Calculated properties

MgZnSn2P3Sb [P1] by SG4 → computed band gap 0.50 eV
PdNiSn4 [P4/mmm], at 6 gigapascals by DFT-HSE06 → computed band gap 0.00 eV
In2GaAsP2 [I-4m2] by DFT-HSE06 → computed band gap 1.18 eV
ordered Ge1.5Si1.5C [Pmm2], at 1.5 gigapascals by DFT-HSE06 → computed band gap 0.34 eV
KAsF4 [C2], (001)-plane biaxial strain: +1.5% by HISS → computed band gap 6.99 eV
Cs2TlGaCl6 [Fm-3m] by DFT-HSE06 → computed band gap 3.40 eV
alpha-TeO2, (110)-plane biaxial strain: -1% by HISS → computed band gap 4.72 eV [observed: unstrained TeO2 (α, P41212): optical gap 3.75 eV]
CdSn2I6 [C2/m], +1% strain along the [100] axis, no transverse cell relaxation by rVV10 → computed band gap 1.31 eV
hexagonal BaBr2 [P-62m], [1-100] axis strained uniaxially by +3% by DFT-PBEsol → computed band gap 3.60 eV
eta-Mn3N2, [001] axis strained uniaxially by -1.6% by DFT-r2SCAN → computed band gap 0.00 eV
AuZn [I41/amd] by HISS → computed band gap 0.00 eV [observed: AuZn (CsCl type, Pm-3m): band gap 0 eV (a metal, no gap)]
Ga3Al2AsP4 [Imm2] by DFT-HSE06 → computed band gap 2.16 eV
CuZn2Al6 [P-62m] by DFT-HSE06 → computed band gap 0.00 eV
C4Ge3Si3 [Imm2] by HISS → computed band gap 0.00 eV
AlPtS2 [R-3m] by AM05 → computed band gap 0.00 eV
BeCd2HgTe4 [I-42m] by TPSSh → computed band gap 1.38 eV
Sr2Sn [Fm-3m] by r2SCANh → computed band gap 1.09 eV
Sr2WO5 [C2/c], (001)-plane biaxial strain: +1.2% by DSH → computed band gap 4.97 eV [observed: unstrained Sr2WO5 (Pna21): band gap 4.0 eV (powder, UV-vis diffuse reflectance)]
ordered In0.5Ga0.5S [I4/mcm] by SCAN+rVV10 → computed band gap 0.00 eV
MgTiZnPt [F-43m] by DFT-r2SCAN → computed band gap 0.00 eV
AlGa2PAs2 [I-4m2] by SG4 → computed band gap 1.26 eV
LiGaO2 [I-42d] by DFT-HSE06 → computed band gap 5.03 eV [observed: LiGaO2 (Pna21): band gap 5.6 eV (powder, optical band gap)]
α-Zn3V2O8 by DD-r2SCANH → computed band gap 5.15 eV [observed: band gap 2.96 eV (powder, UV-vis absorption edge with integrating sphere)]
Ga2SiSe [I-42d], (100)-plane biaxial strain: +0.5% by r2SCAN0 → computed band gap 2.52 eV